DFT results

## trigonal ordered In<sub>0.75</sub>Ga<sub>0.25</sub>Se<sub>0.5</sub>S<sub>0.5</sub> [P3m1, trigonal], -1.5% biaxial strain in the (0001) plane
HSE06@PBE results
computed smallest direct gap: 1.609 eV

## orthorhombic Li<sub>2</sub>H<sub>2</sub>AsCl [Pmm2, orthorhombic]
vdW-DF results
computed smallest direct gap: 0.565 eV

## orthorhombic lead dibromide (PbBr<sub>2</sub>) [Cmce, orthorhombic], -1% biaxial strain in the (001) plane
HSE06 results
computed smallest direct gap: 3.453 eV
measured: unstrained PbBr2 (Pnma): optical gap = 3.97 eV (8 K, polarized reflectance)

## orthorhombic In<sub>2</sub>B<sub>4</sub>N<sub>3</sub>P<sub>3</sub> [Amm2, orthorhombic], at 4 GPa
HSE06@PBE results
remark: doubtful: the step to a band edge, which was taken from another method's bands, may not hold here
computed smallest direct gap: 0.996 eV

## rhombohedral lithium titanium tungsten oxide (Li<sub>2</sub>TiWO<sub>6</sub>) [R3, rhombohedral], at 6 GPa
PBEsol results
computed smallest direct gap: 3.653 eV

## Ga4P3As [Amm2], at 3 GPa
PBE0@PBE results
computed smallest direct gap: 2.807 eV

## In2AlP2Sb [Imm2], +2% uniaxial strain along [001]
PBE0@PBE results
computed smallest direct gap: 1.507 eV

## tetragonal magnesium zinc oxide (Mg<sub>2</sub>ZnO<sub>3</sub>) [I4/mmm, tetragonal]
HSE06@PBE results
computed smallest direct gap: 5.080 eV

## BaSrHfSnO6 [F-43m]
PBE results
computed smallest direct gap: 3.752 eV

## CuPt-ordered Ga<sub>0.5</sub>Al<sub>0.5</sub>As
GLLB-SC results
computed smallest direct gap: 1.544 eV

## t-hafnium dioxide, +1.6% uniaxial strain along [100], other dimensions held
GW (G₀W₀@PBE) results
computed smallest direct gap: 6.161 eV
measured: unstrained HfO2 (phase not stated): smallest direct gap = 5.9 eV

## pyrite-type TiO2 [Pa-3]
PBEsol results
computed smallest direct gap: 1.705 eV
measured: TiO2 (anatase, I41/amd): smallest direct gap = 3.5 eV

## orthorhombic ordered Sn<sub>0.5</sub>Ge<sub>0.5</sub>N [Ima2, orthorhombic], -2.25% biaxial strain in the (001) plane
PBE0@PBE results
computed smallest direct gap: 2.650 eV

## monoclinic Ge<sub>2</sub>BiSbTe<sub>5</sub> [Cm, monoclinic], +3% biaxial strain in the (010) plane
PBE results
computed smallest direct gap: 0.383 eV

## monoclinic zinc metagermanate (ZnGeO<sub>3</sub>) [C2/c, monoclinic], +2.4% uniaxial strain along [001]
mBJ results
computed smallest direct gap: 4.122 eV

## indium(II) sulfide (InS), isolated sheet
PBE+D3(BJ) results
computed smallest direct gap: 2.063 eV